Simulation summary

## Pt4Ni4GeSi7 (Pm)
SevenNet-0 (machine-learned potential) results
VRH shear modulus G: 36.24 GPa
polycrystalline Young's modulus (Hill): 101.2 GPa

## BaMn2P2 (I4/mmm)
PBEsol results
E_f: -0.84 eV atom⁻¹

## Ga3PAs2 (Imm2), in the In3PAs2 lattice
GFN1-xTB (tight binding) results
lowest optical phonon frequency at Γ (imaginary shown as negative): 70.23 cm^-1

## anatase hafnium dioxide, (001) biaxial strain, ε = -1%
LDA results
average electron effective mass: 0.60 m₀

## Sn5Ge11 (Pmm2), +0.75% biaxial strain in the (010) plane
PBEsol results
cell parameter a: 4.239 angstrom
b lattice parameter: 16.77 angstrom
c-axis lattice parameter: 5.998 angstrom
mass density: 5.421 g cm⁻³
mean NN distance: 2.523 angstrom
d_min(Sn–first shell): 2.636 angstrom

## InTaCl8 (P2), on the lattice of LuTaCl8
PBE+D3(BJ) results
mean NN distance: 2.357 angstrom
mean distance between the indium site and the 6 closest atoms: 2.672 angstrom

## KAgH2O2 (Amm2)
WC results
remark: doubtful: it includes the strain energy of another functional's geometry
E_f: -0.88 eV atom⁻¹

## calcium hydride (CaH2) (Fm-3m)
PBE results
calculated smallest direct gap: 2.907 eV

## wurtzite zinc(II) selenide
HSE06@PBE results
calculated Eg: 2.18 eV
expt.: band gap 2.83 eV (wurtzite, 300 K, direct)

## B3Al2Sb5 (Imm2)
SevenNet-0 (machine-learned potential) results
B0: 78 GPa

## Ru2CoAl3 (Pmmm)
PBE results
remark: without LO-TO splitting
highest optical phonon frequency at Γ: 376 cm^-1

## Ag6ZnSi (Pmm2)
PBE results
maximum distance from Zn to its first-shell neighbors: 3.019 angstrom

## CoAl3 (P4/mmm), +1.6% biaxial strain in the (001) plane
MEAM (force field) results
elastic strain energy: 4.305 meV per atom
average in-plane normal stress (+ tensile, − compressive): 2.986 GPa

## titanium orthosilicate (TiSiO4) (F-43m), (001) biaxial strain, ε = +1.5%
LAK results
calculated smallest direct gap: 4.668 eV

## Ni4GeSi (C2/m)
PBE results
density of states within about 0.2 eV of the Fermi energy: 0.387 states/eV per atom

## MgZnO2 (Pmn21)
rigid-ion Morse (force field) results
B0: 136 GPa

## TiAgGa2 (Fm-3m)
PET-OMat-S (machine-learned potential) results
lowest optical phonon frequency at Γ (imaginary shown as negative): 125.0 cm^-1

## HfCr2P12 (C2/c)
PBE results
cell parameter a: 16.43 angstrom
b lattice parameter: 5.943 angstrom
c-axis lattice parameter: 10.88 angstrom
lattice parameter β (conventional cell): 115.4 deg

## Fe2Co3Ni3 (Pmmm)
SevenNet-0 (machine-learned potential) results
remark: without LO-TO splitting
highest optical phonon frequency at Γ: 261 cm^-1

## LaMn2Si2 (I4/mmm), (001) biaxial strain, ε = +3%
revPBE results
magnetization M: 0.72 μ_B/atom
expt.: LaMn2Si2 (I4/mmm): net moment 0.688 μB/atom (give or take 0.08, the ferromagnetic component of a canted order, at 3 K, by neutron diffraction, on a powder)

## BaPbO3 (Imma), +1% uniaxial strain along [100]
r2SCAN results
calculated Eg: 0.31 eV

## Ge3Si7 (R3m), (0001) biaxial strain, ε = -1%
Tersoff (force field) results
elastic strain energy: 2.676 meV per atom
average in-plane normal stress (+ tensile, − compressive): -2.101 GPa

## VFe2Co (P4/mmm), -1.5% axial strain in the [100] direction
LDA results
remark: doubtful
density of states within about 0.2 eV of the Fermi energy: 1.063 states/eV per atom
⟨vF⟩: 2.053 10⁵ m/s
spin polarization P close to the Fermi level: -63.92 %
maximum spin magnetic moment on a single atom: 1.644 μ_B

## titanium(II) sulfide (TiS) (P-6m2)
r2SCAN results
remark: doubtful: it includes the strain energy of another functional's geometry
E_f: -1.64 eV atom⁻¹
expt.: TiS (P63/mmc): formation enthalpy -269.8 kJ/mol, or -1.398 eV/atom (thermochemical tables of Kubaschewski et al.)